First-principles data

| crystal | space group | system | functional | remark | result | experiment |
|---|---|---|---|---|---|---|
| TaNb5N6 | P3m1 | - | MACE-MPA-0 (machine-learned potential) | - | E_f -0.8 eV atom⁻¹ | - |
| GeHfCSn | R3m | at 3 GPa | DFT (r2SCAN) | - | calculated E_gap 0.0 eV | - |
| In2AsSb | Pmn21 | - | PET-OMat-S (machine-learned potential) | without LO-TO splitting | highest phonon wavenumber at q = 0 (without LO–TO splitting) 198 1/cm | - |
| C | - | 2D sheet, uniaxially strained in-plane by +4%, normal to a shortest lattice vector | HSE03 | doubtful | WF 4.4 eV | - |
| SrPbRu2O6 | I-42m | -1% biaxial strain in the (110) plane | MACE-MPA-0 (machine-learned potential) | - | cell volume per atom 13 Å^3/atom | - |
| L10 NiCu | P4/mmm | -2.4% biaxial strain in the (001) plane, other dimensions held | DFT (r2SCAN) | - | mean magnitude of the group velocity on the Fermi surface 3.506 10⁵ m/s; total energy per atom referenced to zero strain 17.31 meV/atom; mean biaxial stress (tension positive) -11.53 GPa | - |
| MoAg | Cmmm | +0.8% biaxial strain in the (001) plane | DFT (PBEsol) | - | density of states within about 0.2 eV of the Fermi energy 0.668 states/eV per atom; mean magnitude of the group velocity on the Fermi surface 5.847 10⁵ m/s; total energy per atom referenced to zero strain 2.502 meV/atom; mean biaxial stress (tension positive) 3.167 GPa | - |
| NaNbO2S | P4/mmm | under 10 GPa pressure | B3LYP+D3(BJ) | - | calculated minimum direct band gap 2.151 eV | - |
| Al2NP | R3m | +1.12% shear strain between [0001] and [1-100] | MACE-MPA-0+D3(BJ) (machine-learned potential) | without LO-TO splitting | highest phonon wavenumber at q = 0 (without LO–TO splitting) 654 1/cm | - |
| LiPdIn2 | Fm-3m | - | DFT (PBEsol) | without LO-TO splitting | highest phonon wavenumber at q = 0 (without LO–TO splitting) 322 1/cm | - |
| W7Nb | P-4m2 | - | PET-MAD-S 1.6 (machine-learned potential) | - | cell volume per atom 16 Å^3/atom | - |
| TiSnSe4 | - | 2D sheet | DFT (PBEsol) | doubtful | density of states within about 0.2 eV of the Fermi energy 0.203 states/eV per atom | - |
| ZrMnSi | Pnma | in the ferromagnetic phase | DFT (PBE) | - | magnetization M 0.5 μ_B/atom | - |
| PdAuSn8 | C222 | +2% (001) biaxial strain, out-of-plane dimension fixed | DFT (PBEsol) | - | density of states within about 0.2 eV of the Fermi energy 0.453 states/eV per atom | - |
| Mo4S3Se5 | P3m1 | P3m1 site ordering, fraction of unlike pairs = 25% | DFT (LDA) | - | cell volume per atom 19 Å^3/atom | - |
| Au2GaSb | Pmn21 | - | DFT (PBEsol) | - | crystal density 12.22 g/cc; mean nearest-neighbour (NN) spacing 2.676 angstrom; a-axis length 3.972 angstrom; unit cell dimension b 6.826 angstrom; cell length c 5.867 angstrom; mean radius of the first coordination shell around the gold site 2.891 angstrom | - |
| In4TeSe2S | R3m | - | MACE-MPA-0+D3(BJ) (machine-learned potential) | - | arithmetic mean of the Voigt and Reuss shear moduli 11.73 GPa; E_VRH 30.04 GPa; elastic constant C11 56.08 GPa; elastic constant C12 20.24 GPa; elastic constant C13 9.82 GPa; elastic constant C33 28.48 GPa | - |
| InScN2 | P-4m2 | +0.5% biaxial strain parallel to (001) | PBE0 | - | calculated E_gap 3.1 eV | - |
| BiSbS3 | C2 | +2% biaxial strain parallel to (001) | CHGNet 0.3.0 (machine-learned potential) | - | total energy per atom referenced to zero strain 1.425 meV/atom; mean biaxial stress (tension positive) 0.193 GPa | - |
| ZrCd2 | I4/mmm | +1.5% biaxial strain parallel to (001) | PET-OMAD-S (machine-learned potential) | - | lowest zone-center optical phonon frequency (negative if imaginary) 101.8 1/cm | - |
| PdPtNi2Si4 | Pm | - | BLYP | - | E_f -0.3 eV atom⁻¹ | - |
| MoS2 | - | 2D sheet, both in-plane lattice constants changed by +2% | DFT (PBEsol) | - | lowest zone-center optical phonon frequency (negative if imaginary) 279.2 1/cm | - |
| SnSiGe2 | Cm | - | PET-OMat-S (machine-learned potential) | - | cell volume per atom 26 Å^3/atom | - |
| MgCAg3 | Pm-3m | - | DFT (r2SCAN) | doubtful: it includes the strain energy of another functional's geometry | E_f 0.6 eV atom⁻¹ | - |
| LaLuF6 | P2/m | - | PBE0 | - | calculated minimum direct band gap 9.921 eV | - |
| Al6PAs3Sb2 | P3m1 | - | DFT (PBE) | - | crystal density 4.587 g/cc; mean nearest-neighbour (NN) spacing 2.642 angstrom; a-axis length 3.759 angstrom; cell length c 19.56 angstrom; mean radius of the first coordination shell around the aluminum site 2.701 angstrom | - |
| B1 LiCl | - | +4.5% biaxial strain parallel to (110) | GW (G0W0@PBEsol) | - | calculated E_gap 8.4 eV | unstrained LiCl (Fm-3m): band gap 9.4 eV |
| TaW2ReS8 | P-6m2 | - | DFT (LDA) | doubtful: it includes the strain energy of another functional's geometry | E_f -0.9 eV atom⁻¹ | - |
| NiAu4 | Im-3m | - | PET-OMat-S (machine-learned potential) | - | aggregate compressional wave velocity VP 3.198 km s⁻¹; transverse elastic wave velocity in the polycrystal 1.376 km s⁻¹; Debye temperature derived from elastic moduli 172.2 K | - |
| SnPbSe2 | Pmn21 | - | DFT (PBE) | doubtful: it includes the strain energy of another functional's geometry | E_f -0.5 eV atom⁻¹ | - |
| LuScSi2O7 | C2 | - | DFT (PBE) | - | K0 149 GPa | - |
| wurtzite CdTe | P63mc | +0.5% uniaxial strain along [1-100] | DFT (PBEsol) | - | harmonic mean of the directional hole effective masses 0.167 mₑ; total energy per atom referenced to zero strain 0.085 meV/atom; uniaxial normal stress (compression negative) 0.203 GPa | unstrained CdTe (zincblende, F-43m): hole mass 0.63 m_e (300 K) |